Calculated properties

## (110)-oriented orthorhombic Fr2TeS2 surface (Cmc21), film 19.2 angstroms in thickness
DFT-r2SCAN results
specific surface energy: 0.17 J/m²

## orthorhombic TlCdZrF7 (Cmcm), In(Cd) defect, 1 in every 4 substituted
DFT (LDA) results
M_tot per cell: 0.935 μ_B
maximum local spin moment: 0.762 μ_B

## (100)-oriented tetragonal TiCo8 surface (I4/mmm), film 11.2 angstroms in thickness
DFT-r2SCAN results
remark: doubtful
mean nearest-neighbour (NN) spacing: 2.402 Å
film thickness t from the outermost nuclear positions: 9.784 Å
shortest interatomic distance: 2.310 Å

## hexagonal TaNb2CN2 (P-6m2)
DFT-PBEsol results
electronic density of states near the Fermi level (within about 0.4 eV): 0.338 states/eV per atom

## (10-11)-oriented rhombohedral Fe3SnGe surface (R-3m), film 4.2 angstroms in thickness
DFT-PBEsol results
mean nearest-neighbour (NN) spacing: 2.435 Å
film thickness t from the outermost nuclear positions: 3.470 Å
shortest interatomic distance: 2.336 Å

## orthorhombic Hf3ZrO8 (Amm2), V(O) (q = 0) defect (site 1 of 6), 24-atom supercell, elemental reference states
DFT-r2SCAN results
E_form: 6.54 eV

## orthorhombic YScPd (Pnma)
OFR2 results
electronic density of states near the Fermi level (within about 0.4 eV): 1.077 states/eV per atom

## α-As2Te3 (C2/m)
rev-vdW-DF2 results
lattice constant a: 14.43 Å
b: 4.065 Å
c-axis lattice parameter: 9.921 Å
experiment: a = 14.4 Å (300 K, on the paper's own axes)

## tetragonal Ta2V2GeSi (P4mm), Al(Ge) defect, 1 in every 4 substituted
PET-OMAD-S (machine-learned potential) results
energy of substitution: 0.90 eV

## Fe5Co2Pd2Ni (P4/mmm), Cr substituting for Fe (next to 4 Co, 4 Fe and 4 Pd), 10% Cr
DFT-r2SCAN results
remark: doubtful: it relaxed to a cell whose proportions differ from the given one's by over 8%
electronic density of states near the Fermi level (within about 0.4 eV): 0.668 states/eV per atom
spin polarization near E_F: -36.48 %
M_tot per cell: 40.63 μ_B
maximum local spin moment: 3.256 μ_B

## GaAl5 (P-6m2), (11-20) surface, 4.3 Å film
DFT-r2SCAN results
remark: doubtful
E_vac − E_F: 4.22 eV

## tetragonal TaNbPt14 (P4/mmm), V(Pt) (q = 0) defect (site 1 of 5), 32-atom supercell, elemental reference states
OFR2 results
remark: doubtful: it includes the strain energy of another functional's geometry
E_form: 0.88 eV

## kesterite CZTSe, Li(Cu) defect (site 1 of 2), 1 in every 8 substituted
rev-vdW-DF2 results
theoretical largest gap near E_F: 0.224 eV
theoretical highest occupied to lowest unoccupied eigenvalue gap: 0.032 eV
experiment: undoped Cu2ZnSnSe4 (tetragonal (kesterite or stannite), I-4): band gap 0.95 eV (300 K, spectroscopic ellipsometry)

## rhombohedral zinc germanium nitride (R3m)
DFT-PBEsol results
formation energy from the elements: -0.12 eV/atom

## hexagonal Sc3Hf3MnBi2 (P-62m), V(Bi) (q = 0) defect, periodic cell with 27 atoms
mBEEF results
electronic density of states near the Fermi level (within about 0.4 eV): 0.853 states/eV per atom
spin polarization near E_F: 18.47 %
M_tot per cell: 7.527 μ_B
maximum local spin moment: 2.386 μ_B

## (100)-oriented tetragonal LaAuZn2In surface (I-4m2), film 8.7 angstroms in thickness
DFT-PBEsol results
remark: doubtful
electronic density of states near the Fermi level (within about 0.2 eV): 0.508 states/eV per atom